MgBi2Te4, Pb substituting for Bi in a sheet, 1 in 8 by r2SCAN → calculated widest gap in the density of states around E_F 1.343 eV, calculated energy gap between occupied and unoccupied states 0.000 eV
BaMgB2O5 in C2, No. 5 by DSH → calculated widest gap in the density of states around E_F 8.509 eV, calculated energy gap between occupied and unoccupied states 8.509 eV
potassium mercury telluride K2HgTe2 in Ibam, No. 72 by PBE0 → calculated widest gap in the density of states around E_F 2.594 eV, calculated energy gap between occupied and unoccupied states 2.594 eV
Na2CaSnBr6 in R3, Mg substituting for Na (site 2 of 2), 1 in 6 by HSE06 → calculated widest gap in the density of states around E_F 2.224 eV, calculated energy gap between occupied and unoccupied states 1.734 eV, total spin moment m_s of the cell 1 μ_B, highest spin magnetic moment among all atomic sites 0.398 μ_B
ZrSSe in P2/m, No. 10, neutral vacant zirconium site (Va_Zr) (next to 2 S and 4 Se), supercell size: 24 atoms by PBEsol → calculated widest gap in the density of states around E_F 0.426 eV, calculated energy gap between occupied and unoccupied states 0.426 eV; vs observed: ZrSSe (P-3m1): band gap 1.46 eV (single crystal, n-type, approximate)
ordered In0.375Ga0.25Al0.375P in Pm, No. 6, neutral oxygen in an interstitial position (O_i), supercell size: 32 atoms by DD-r2SCANH → calculated widest gap in the density of states around E_F 2.046 eV, calculated energy gap between occupied and unoccupied states 2.046 eV
cubic perovskite strontium metasilicate, neutral fluorine in an interstitial position (F_i), supercell size: 40 atoms by M11 (remark: doubtful: a hybrid seldom loses a moment, so this one has probably kept a false state from its start) → calculated widest gap in the density of states around E_F 5.083 eV, calculated energy gap between occupied and unoccupied states 0.000 eV, total spin moment m_s of the cell 0.000 μ_B, highest spin magnetic moment among all atomic sites 0.000 μ_B
LaSe2 in C2/m by HSE06 → calculated widest gap in the density of states around E_F 2.027 eV, calculated energy gap between occupied and unoccupied states 2.027 eV; vs observed: LaSe2 (P21/c): band gap 1.06 eV (film, optical transmission)
chalcopyrite zinc tin phosphide in I-42d, No. 122, tungsten at the tin position (W_Sn), 1 out of 8 by r2SCANh → calculated widest gap in the density of states around E_F 1.044 eV, calculated energy gap between occupied and unoccupied states 1.044 eV, total spin moment m_s of the cell 2 μ_B, highest spin magnetic moment among all atomic sites 1.089 μ_B; vs observed: ZnSnP2 (chalcopyrite, I-42d): band gap 1.45 eV (300 K, direct, undoped)
Sr2CdAsSb in Cmc21, Se substituting for Sb, 1 in 6 by PBEsol → calculated widest gap in the density of states around E_F 0.421 eV, calculated energy gap between occupied and unoccupied states 0.000 eV
potassium thallium chloride K2TlCl3 in Immm, No. 71, neutral vacant chlorine site (Va_Cl) (site 2 of 2), supercell size: 30 atoms by PBEsol → calculated widest gap in the density of states around E_F 2.578 eV, calculated energy gap between occupied and unoccupied states 0.456 eV
Pb3S2Se in P4/mmm, No. 123, neutral vacant lead site (Va_Pb) (next to 6 S), supercell size: 24 atoms by HSE06 → calculated widest gap in the density of states around E_F 0.894 eV, calculated energy gap between occupied and unoccupied states 0.000 eV